DFT results

ordered Ga₀.₅Al₀.₅P (space group #156), (0001)-plane biaxial strain: +1% by LDA -> mean atomic volume 20.4 Å^3/atom
ordered Mg₀.₂Cd₀.₄Zn₀.₄O (space group #8) by PBEsol -> mean atomic volume 13.3 Å^3/atom
Cu₄CaAs₂ (space group #136) by PET-MAD-S 1.6 (machine-learned potential) -> mean atomic volume 15.5 Å^3/atom
Zr₂Hf₃N₄ (space group #12), (001)-plane biaxial strain: -2.4% by MACE-MPA-0 (machine-learned potential) -> mean atomic volume 12.8 Å^3/atom
In₃BSb₄ (space group #123) by r2SCAN -> mean atomic volume 26.3 Å^3/atom
AuIr₃ (space group #123) by PET-OMat-S (machine-learned potential) -> mean atomic volume 15.3 Å^3/atom
kullerudite (NiSe₂) by optB88-vdW -> mean atomic volume 18.3 Å^3/atom; vs lab value: NiSe2 (Pa-3): volume = 17.67 Å³/atom (diffraction)
CoMoTaTi (space group #216) by EAM (force field) -> mean atomic volume 15.6 Å^3/atom
Al₂MgSe₄ (space group #111), ordered, space group P4̄2m by r2SCAN -> mean atomic volume 25.2 Å^3/atom
In₃HfTi₁₂ (space group #44), at 1.5 GPa by r2SCAN -> mean atomic volume 18.0 Å^3/atom
ReV₂S₆ (space group #8), +0.75% [010] uniaxial strain by rVV10 -> mean atomic volume 17.6 Å^3/atom
BAl₃P₂As₂ (space group #35) by HSE06 -> mean atomic volume 19.1 Å^3/atom